Simulation summary

formula	symmetry	case	theory	remark	result	observed
SiSe2	P-4m2	atomically thin sheet, N = 2 layers	HSE06+D3	-	ionisation energy 5.45 eV	-
RuNiCu	P3m1	Ir(Ru), 1 of 9 replaced	GGA-PBEsol	-	mean density of states in a window of roughly ±0.4 eV centred on EF 1.194 states/eV per atom	-
Cs2Li3At5	C2/m	-	TASK	-	harmonic mean of the directional hole effective masses 1.052 m0	-
HfS3	P21/m	Ge(S) (site 3 of 3), 1 of 24 replaced	r2SCAN+D3(BJ)	-	a 5.124 angstrom; lattice parameter b 3.594 angstrom; c 8.982 angstrom; average bond length at the dopant site (4 nearest neighbors) 2.799 angstrom; relative change in volume per atom 0.800 %	-
MgSc4AgZn2	R-3m	(11-20) surface, 9.6 Å film	HSEsol	-	work function φ 3.93 eV	-
rock salt CaTe	Fm-3m	-	GGA-PBEsol	-	average volume per atom 31.3 Å^3/atom	volume 31.93 Å³/atom (diffraction)
CaTi4O8	R-3m	neutral V(Ti) (site 1 of 2), cell size N_atoms = 26	r²SCAN	-	average nearest-neighbor outward relaxation at the defect site 0.106 angstrom; largest atomic shift in the host crystal 0.365 angstrom	-
Pd3In2Sb	Cmcm	-	GGA-PBEsol	-	lowest zone-center optical phonon frequency (negative if imaginary) 63.72 cm^-1	-
K2NaTlI4	P2/m	neutral V(I) (next to 3 K, 2 Na and 1 Tl), supercell size: 32 atoms, reference: pure elements	r²SCAN	-	defect formation enthalpy ΔHf 3.69 eV	-
Ca4Mg	P-421c	-	SevenNet-l3i5 (machine-learned potential)	-	stiffness matrix element C44 10.82 GPa; Voigt-Reuss-Hill Poisson ratio ν_VRH 0.233; vL (polycrystal) 4.416 km s⁻¹; polycrystalline transverse sound velocity 2.607 km s⁻¹; Debye temperature from elastic constants 251.8 K	-
Ca2MnO4	Pbam	(010) surface, 13.9 Å thin film	HSE06	-	electron affinity 2.62 eV	-
pyrite-type PdSe2	-	(010) surface, 9.0 Å thin film	GGA-PBEsol	-	E_surf 0.38 J m-2	-
Ru3CuAl6	Amm2	-	r²SCAN	-	E_form -0.61 eV/atom	-
CaTlSCl	R3m	-	rev-vdW-DF2	-	average volume per atom 27.7 Å^3/atom	-
MgScAu2Si2	Amm2	Sn substituting for Si, 1 in 8	r²SCAN	-	a 6.956 angstrom; lattice parameter b 4.229 angstrom; c 7.322 angstrom; average bond length at the dopant site (7 nearest neighbors) 2.808 angstrom; relative change in volume per atom 2.678 %	-
CaBiS2Br	C2/m	As(S) (4-fold site), 1 of 12 replaced	r2SCAN+D3(BJ)-ATM	doubtful: it includes the strain energy of another functional's geometry	substitution energy E_sub 2.52 eV	-